Computed values

FeAg (space group P4/mmm) was studied in PBEsol, where its theoretical density equals 9.574 g cm⁻³, its nearest-neighbor distance averaged over all atoms equals 2.667 Å, its average distance between Ag and its 12 nearest neighbours equals 2.720 Å and its average distance between Fe and its 12 nearest neighbours equals 2.720 Å.

rhombohedral BiSbSe$_{2}$Te (space group R3m, No. 160) was studied in r2SCAN+D4 (remark: doubtful: it includes the strain energy of another functional's geometry), where its ΔE$_{f}$ equals -0.26 eV per atom.

Within PBEsol, a (11-20)-oriented surface of RbKCl2 (space group R-3m) (4.5 Å film) is found to have a nearest-neighbor distance averaged over all atoms of 2.986 Å, a z$_{max}$ − z$_{min}$ of the slab's atomic positions of 2.192 Å and a shortest interatomic distance of 2.950 Å.

When Al2O3 (phase not stated) is measured, the electron affinity is 1.35 eV. a (11$\bar{2}$0)-oriented rhombohedral aluminium oxide surface (space group R3m, No. 160) (slab thickness = 4.5 Å) was studied in LDA, where its E$_{vac}$ − E$_{CBM}$ equals 3.95 eV.

As measured, CdSe (P63mc) has a band gap of 1.7 eV (300 K). Within HSE06@PBE, wurtzite cadmium selenide is found to have a computed minimum direct band gap of 1.472 eV.

As measured, bulk EuFe2As2 (tetragonal ThCr2Si2-type, I4/mmm) has a band gap of 0 eV (metallic, no gap). Within r2SCAN, a (101)-oriented tetragonal europium iron arsenide surface (space group I4/mmm, No. 139) (slab thickness = 11.0 Å) is found to have a computed energy gap of 0.00 eV.

As measured, Nb (Im-3m) has a = 3.295 Å (bcc (A2)) and a density of 8.6 g/cm³ (wire). body-centered cubic niobium metal was studied in PBEsol, where its unit-cell parameter a equals 3.268 Å, its theoretical density equals 8.840 g cm⁻³, its nearest-neighbor distance averaged over all atoms equals 2.830 Å and its average distance between Nb and its 8 nearest neighbours equals 2.830 Å.

Within r2SCAN, bismuth on the silver site in silver subfluoride (Ag$_{2}$F) (1/18 substitution) is found to have a unit-cell parameter a of 3.028 Å, a unit-cell parameter c of 5.776 Å, a ⟨d⟩ from the doped site to its 3 NNs of 2.652 Å and a relative change in mean atomic volume of 3.178 %.

Within PBE, the (001) surface of Ta2WSi6 (space group C222) (13.0 Å film) is found to have a computed energy gap of 0.00 eV.

Pt substituting for Co (site 2 of 2) in Co3NiSi8 (space group Pmmm) (1 in 6) was studied in LDA, where its unit-cell parameter a equals 3.782 Å, its b equals 5.349 Å, its unit-cell parameter c equals 7.571 Å, its ⟨d⟩ from the doped site to its 8 NNs equals 2.443 Å and its relative change in mean atomic volume equals 3.140 %.

Within PBEsol, monoclinic Ge$_{3}$Ni$_{2}$PdPtSi (space group Pm, No. 6) is found to have a V/N of 14.2 Å³/atom.

a (100)-oriented orthorhombic PtSi$_{2}$Ti surface (space group Pmn2$_{1}$, No. 31) (slab thickness = 5.4 Å) was studied in PBE, where its D(E) averaged from about 0.2 eV below to about 0.2 eV above E$_{F}$ equals 0.946 states/eV per atom.

As measured, bulk BAs (zincblende, F-43m) has a band gap of 1.83 eV (single crystal, UV-Vis transmission). Within HSE06@PBE, an atomically thin sheet of hexagonal boron arsenide (space group P$\bar{6}$m2, No. 187) (layer number N = 1) is found to have a computed energy gap of 1.19 eV.

a (110)-oriented CsCl-type AlPd surface (slab thickness = 6.5 Å) was studied in PBE, where its E$_{vac}$ − E$_{F}$ equals 4.70 eV.

a (11$\bar{2}$0)-oriented rhombohedral CdPbSSe surface (space group R3m, No. 160) (slab thickness = 8.0 Å) was studied in PBEsol, where its nearest-neighbor distance averaged over all atoms equals 2.614 Å, its z$_{max}$ − z$_{min}$ of the slab's atomic positions equals 7.827 Å and its shortest interatomic distance equals 2.504 Å.

a (110)-oriented cubic InO$_{6}$PSr$_{2}$ surface (space group Fm$\bar{3}$m, No. 225) (slab thickness = 8.2 Å) was studied in PBEsol, where its E$_{vac}$ − E$_{F}$ equals 5.33 eV.